Computed values

Task: estimate the RPA+ on r²SCAN's orbitals result for Sb hopping between interstitial positions in BN (zinc-blende, q=-1) (remark: this method missed its lab check).
Answer: migration barrier (in all three dimensions) 5.61 eV

Task: estimate the r²SCAN+rVV10 result for triclinic AgSb2F12 [P-1].
Answer: exfoliation energy 17.0 meV/Å², exfoliation energy 28 meV/atom and layer ionisation energy 10.33 eV

Q: What does r²SCAN+rVV10 give for monoclinic Ba4RhCu intermetallic [P2/m]?
A: The formation energy is -0.07 eV/atom.

Task: estimate the r²SCAN+rVV10 with HSE06 band edges result for F incorporated on the O sublattice (F(O)) in orthorhombic AgVO3·H2O [Pnma] (4c position, (x, y, z) = (0.45, 0.25, 0.84)) (remark: further charges may be stable).
Answer: zero phonon line (electron capture at charge +1) 1.87 eV, relaxation energy (electron capture at charge +1) 0.74 eV, mean phonon energy (electron capture at charge +1) 97 meV, classical barrier to nonradiative capture (electron capture at charge +1) 0.44 eV, emission peak if radiative (electron capture at charge +1) 1.13 eV and emission width at 300 K (electron capture at charge +1) 0.64 eV

Q: What does r²SCAN+rVV10 give for monoclinic CdICl [P21/m]?
A: The exfoliation energy is 10.3 meV/Å², the exfoliation energy is 48 meV/atom and the exfoliation energy from a better stacking is 12.2 meV/Å².

Q: What does r²SCAN with HSE06 band edges give for a vacant B site (VB) in cubic Zn4B6O13 [I-43m] (in the growth limit that most favours this defect)?
A: The formation energy with Fermi level in mid gap is 5.80 eV.

Task: estimate the r²SCAN+rVV10 with HSE06 band edges result for a vacant Ge site (VGe) in stannite Cu2CdGeTe4 (remark: further charges may be stable).
Answer: unpaired electrons (charge +2) 0.00, unpaired electrons (charge -2) 2 and unpaired electrons (charge -3) 1

Q: What does r2SCAN meta-GGA give for a neutral vacant Au site (VAu) in tetragonal ordered Hf0.5Zr0.5Au [P4mm] (1a site (0, 0, 0.53), Au-rich conditions)?
A: The formation energy is 1.96 eV.

Measurements on La2Co3 (Cmce) find a volume of 19.59 Å³/atom (diffraction).
Task: estimate the r²SCAN+rVV10 result for La2Co3 [P-3m1].
Answer: volume 22.7 Å³/atom

Task: estimate the r²SCAN with HSE06 band edges result for Cl incorporated on the O sublattice (ClO) in monoclinic NaNO [P21/c] (4e (0.03, 0.15, 0.86), μi from equilibrium with the host's decomposition phases).
Answer: formation energy with Fermi level in mid gap 2.40 eV

Task: estimate the r²SCAN+rVV10 result for tetragonal ordered CdTe0.5Se0.5 (100) [P-4m2] (CdTe-terminated, with CdSe beneath and, on the other side, CdSe-terminated, with CdTe beneath).
Answer: mean surface energy 0.40 J/m² and mean tensile surface stress averaged over directions 0.3 N/m

Q: What does r²SCAN+U give for trirutile Cr2WO6 (001) (CrO2-terminated, with WO2 beneath)?
A: The outer atoms move out from slab middle (O) is -0.04 Å and the outer atoms move out from slab middle (Cr) is -0.20 Å.